{"formula": "BaHfCCl", "sg": "R3m", "case": "neutral Cl vacancy, 28-atom cell", "xc": "GGA-PBEsol", "density of states N(E) averaged over approximately EF ± 0.4 eV [states/eV per atom]": 0.424}
{"formula": "Ge₂Si", "sg": "P3m1, #156", "case": "neutral silicon vacancy defect (site 4 of 4), 36-atom host supercell", "xc": "GGA-PBE", "mean outward NN displacement Δr around the defect [Å]": -0.233, "maximum host-atom displacement [Å]": 0.327}
{"formula": "AlSc₂N₃", "sg": "I4/mmm, #139", "xc": "GGA-PBEsol", "calculated energy gap [eV]": 0.17}
{"formula": "(1 1 0)-oriented thortveitite-type In₂Ge₂O₇ surface", "case": "15.7-Å-thick slab", "xc": "GGA-PBEsol", "ionisation energy [eV]": 7.41}
{"formula": "Ta2NbRu3", "sg": "P4/mmm", "case": "neutral Ta vacancy, 24-atom cell, from the pure elements", "xc": "GGA-PBEsol", "ΔEf [eV]": 1.97}
{"formula": "Sm₂O₂Te", "sg": "I4/mmm, #139", "xc": "GGA-PBEsol", "total magnetic moment per atom [μ_B/atom]": 2.01}
{"formula": "In₂AlN₃", "sg": "P3m1, #156", "xc": "HSE", "calculated maximum bandgap in the neighbourhood of the Fermi energy [eV]": 1.381, "calculated gap between the highest occupied and lowest unoccupied levels [eV]": 1.381}
{"formula": "WMo₃SSe₇", "sg": "P3m1, #156", "case": "neutral sulfur-on-selenium antisite defect (site 2 of 7), 36 atoms per supercell, pure elements as reference", "xc": "GGA-PBE", "remark": "doubtful: it includes the strain energy of another functional's geometry", "ΔEf [eV]": -0.45}
{"formula": "GaAlNAs", "sg": "Pmm2, #25", "case": "carbon atom occupying a nitrogen lattice site, 25% C substitution", "xc": "AM05", "density of states N(E) averaged over approximately EF ± 0.4 eV [states/eV per atom]": 0.183}
{"formula": "scheelite-type SrMoO4", "sg": "I41/a", "case": "neutral Sr vacancy, 24-atom cell", "xc": "PW91", "net μ_spin per cell [μ_B]": 2, "maximum site-projected spin moment [μ_B]": 0.471}
{"formula": "LiTaO3", "sg": "P4/mbm", "xc": "DFT-LDA", "mean atomic volume [Å³/atom]": 11.1, "measured": "LiTaO3 (R3c): volume = 10.56 Å³/atom (diffraction)"}
{"formula": "Ga₂Sc₂P₃N", "sg": "I4/mmm, #139", "xc": "GGA-PBE", "density [g/cm³]": 4.195, "⟨dNN⟩ [Å]": 2.331, "unit cell dimension a [Å]": 4.949, "c lattice constant [Å]": 10.87, "mean bond length at the N site for 6-fold coordination [Å]": 2.326, "mean bond length at the P site for 6-fold coordination [Å]": 2.674}
{"formula": "MgPb₂SSe₂", "sg": "P-3m1, #164", "case": "neutral hydrogen in an interstitial position, 24-atom host supercell", "xc": "r²SCAN", "maximum host-atom displacement [Å]": 0.253}
{"formula": "Pt", "sg": "Fm-3m", "xc": "GGA-PBEsol", "density of states N(E) averaged over approximately EF ± 0.4 eV [states/eV per atom]": 1.488, "arithmetic mean of the Voigt and Reuss shear moduli [GPa]": 66.82, "E_Hill [GPa]": 186.3, "stiffness matrix element C11 [GPa]": 364.4, "stiffness matrix element C12 [GPa]": 257.0, "stiffness matrix element C44 [GPa]": 77.31, "measured": "shear modulus = 64.1 GPa, Young's modulus = 165 GPa (298 K), C11 = 347 GPa (fcc), C12 = 251 GPa (cubic, single crystal, 298 K), C44 = 76.5 GPa (fcc)"}
{"formula": "(10-10)-oriented Mg₂PtSi surface", "sg": "P6₃/mmc, #194", "case": "7.4-Å-thick slab", "xc": "DFT-LDA", "remark": "doubtful: the k-mesh, or the interpolation on it, may be too coarse", "density of states N(E) averaged over approximately EF ± 0.2 eV [states/eV per atom]": 0.436}
{"formula": "Sn2CGe", "sg": "P-4m2", "case": "neutral C vacancy, 32-atom cell, from the pure elements", "xc": "r²SCAN", "ΔEf [eV]": -1.37}
{"formula": "B2 NiAl", "sg": "Pm-3m", "case": "(110) surface, 8.1 Å film", "xc": "MEAM (force field)", "surface energy σ [J m⁻²]": 1.65}
{"formula": "Ge5Si", "sg": "Cm", "case": "neutral Ge vacancy (next to 4 Ge), 30-atom cell, Si-rich", "xc": "PET-MAD-S 1.6 (machine-learned potential)", "ΔEf [eV]": 2.74}
{"formula": "WTe2", "sg": "Pmn21", "xc": "rVV10", "density of states N(E) averaged over approximately EF ± 0.4 eV [states/eV per atom]": 0.295}
{"formula": "(0 1 0)-oriented AuLiTe₄ surface", "sg": "P2/c, #13", "case": "4.4-Å-thick slab", "xc": "PBE+D3(BJ)", "ionisation energy [eV]": 4.94}
{"formula": "GeSe", "case": "2D slab", "xc": "GGA-PBEsol", "ionisation energy [eV]": 4.52}
{"formula": "(1 0 0)-oriented SiGe surface", "sg": "Ama2, #40", "case": "H-passivated thin film, t = 3.9 Å", "xc": "r²SCAN", "calculated minimum direct band gap [eV]": 2.364}
{"formula": "(11-20)-oriented TiNbC surface", "sg": "P3m1, #156", "case": "7.6-Å-thick slab", "xc": "r²SCAN", "calculated energy gap [eV]": 0.00}
{"formula": "IrRhO4", "sg": "Cmmm", "xc": "MACE-MPA-0 (machine-learned potential)", "E_f [eV atom⁻¹]": -0.95}
{"formula": "(0 1 0)-oriented Ga₄AsSb₃ surface", "sg": "Cm, #8", "case": "4.3-Å-thick slab", "xc": "r²SCAN", "⟨dNN⟩ [Å]": 2.511, "separation of the film's two opposite outermost atomic planes [Å]": 2.917, "minimum atomic pair distance r_min [Å]": 2.399}
{"formula": "(1 0 0)-oriented LiFeF₄ surface", "sg": "Cmmm, #65", "case": "9.7-Å-thick slab", "xc": "GGA-PBE", "remark": "not the ground state", "total magnetic moment per atom [μ_B/atom]": 0.78}
{"formula": "(10-11)-oriented Hf₂P₂S surface", "sg": "P-3m1, #164", "case": "9.3-Å-thick slab", "xc": "GGA-PBE", "vacuum work function [eV]": 3.36}
{"formula": "ZrSn2", "sg": "Fddd", "case": "(010) surface, 9.7 Å film", "xc": "GGA-PBE", "density of states N(E) averaged over approximately EF ± 0.2 eV [states/eV per atom]": 0.609}
{"formula": "Zr₃WMo₂N₆", "sg": "R3, #146", "xc": "MACE-MPA-0 (machine-learned potential)", "E_f [eV atom⁻¹]": -0.84}
{"formula": "(10-10)-oriented wurtzite CdO surface", "sg": "P6₃mc, #186", "case": "6.2-Å-thick slab", "xc": "DFT-LDA", "calculated minimum direct band gap [eV]": 0.586, "measured": "CdO (Fm-3m): smallest direct gap = 2.29 eV (polycrystal, optical, degenerate n-type, annealed at 1000 C, Burstein shifted, photocurrent spectroscopy)"}
{"formula": "MoSi2-type Hf₂Cu", "sg": "I4/mmm, #139", "case": "platinum atom occupying a copper lattice site, biaxial ε∥ = -0.8% on (001), doping level 1/9", "xc": "SevenNet-0 (machine-learned potential)", "energy of substitution [eV]": -1.71}
{"formula": "ScAlO₃", "sg": "R3c, #161", "case": "gallium atom occupying an aluminum lattice site, sublattice concentration 1/8", "xc": "DFT-LDA", "remark": "doubtful: it includes the strain energy of another functional's geometry", "energy of substitution [eV]": 3.33}